| formula | space group | system | method | remark | result | lab value |
|---|---|---|---|---|---|---|
| NiPtAuZn | P4/mmm, No. 123 | moments aligned ferromagnetically | DFT-PBEsol | - | DOS near E$_F$ (about ±0.4 eV) 0.923 states/eV per atom; spin polarization P close to the Fermi level -16.13 %; maximum local spin moment 0.245 Bohr magnetons | - |
| ZnN$_6$ | C2, No. 5 | +1.6% (010) biaxial strain | DFT-r2SCAN | - | V/N 14.2 A^3/atom | - |
| cubic GaN | - | - | SevenNet-0 (machine-learned potential) | - | B$_0$ 183 GPa | GaN (P63mc): bulk modulus = 202.4 GPa (experimental value quoted from Tsuchiya et al.) |
| TaPb2 | Fddd | +3% uniaxial strain along [010], other dimensions held | vdW-DF2 | - | DOS near E$_F$ (about ±0.4 eV) 0.587 states/eV per atom | - |
| WO3 | Pbcn | at 8 GPa | DFT-HSE06 | doubtful: the result may have an error that comes from the set-up or the analysis | electron effective mass 0.44 m₀ | WO3 (P21/c) at ambient pressure: electron mass = 0.9 m_e (298 K, approximate value) |
| ZnRhTe | F$\bar{4}$3m, No. 216 | - | DFT-PBEsol | - | single-crystal elastic constant C44 23.29 GPa; Poisson's ratio (Voigt–Reuss–Hill average) 0.416; polycrystalline longitudinal elastic wave velocity v$_l$ 4.157 km s⁻¹; v$_t$ (polycrystal) 1.578 km s⁻¹; elastic Debye temperature θ$_D$ 200.2 K | - |
| Sb$_5$Se$_2$ | I4/mmm, No. 139 | - | HSE12 | - | calculated bandgap 0.00 eV | - |
| Zr$_2$BAs | Cmcm, No. 63 | - | DFT-r2SCAN | - | ρ$_{calc}$ 6.578 g/cm^3; mean NN distance 2.505 Å; a-axis lattice constant 3.710 Å; lattice parameter b 20.79 Å; unit-cell parameter c 3.512 Å; average distance from the As site to its 6 nearest neighbors 2.739 Å | - |
| Gd2Zr2O7 | C2/m | - | SevenNet-0+D3(BJ) (machine-learned potential) | - | frequency of the lowest Γ-point optical mode (negative values denote imaginary frequencies) 50.38 cm^-1 | - |
| ScMnBr$_5$ | C2/c, No. 15 | - | DFT-PBEsol | - | m$_h$* (harmonic average over directions) 1.044 m₀ | - |
| CoPd4 | I4/mmm | spins up-up-down | DFT-PBEsol | - | magnetic moment per atom 0.25 Bohr magnetons per atom | - |
| MgSc$_3$Ru$_6$Ni$_2$ | R3m, No. 160 | - | DFT-r2SCAN | - | ρ$_{calc}$ 7.937 g/cm^3; mean NN distance 2.675 Å; a-axis lattice constant 5.074 Å; unit-cell parameter c 24.86 Å; average distance from the Mg site to its 16 nearest neighbors 3.002 Å | - |
| AgTlSiSe4 | I-4 | - | r²SCAN-L | - | formation energy per atom -0.34 eV/atom | - |
| TiNb$_2$Si$_2$ | P4/mbm, No. 127 | - | DFT-PBEsol | - | formation energy per atom -0.83 eV/atom | - |
| Ga2AlPTe3 | Cm | - | MACE-MPA-0 (machine-learned potential) | without LO-TO splitting | highest optical phonon frequency at Γ 350 cm^-1 | - |
| TiNb$_2$Pt$_4$Al | R$\bar{3}$m, No. 166 | - | MS-PBEl | - | DOS near E$_F$ (about ±0.2 eV) 0.752 states/eV per atom | - |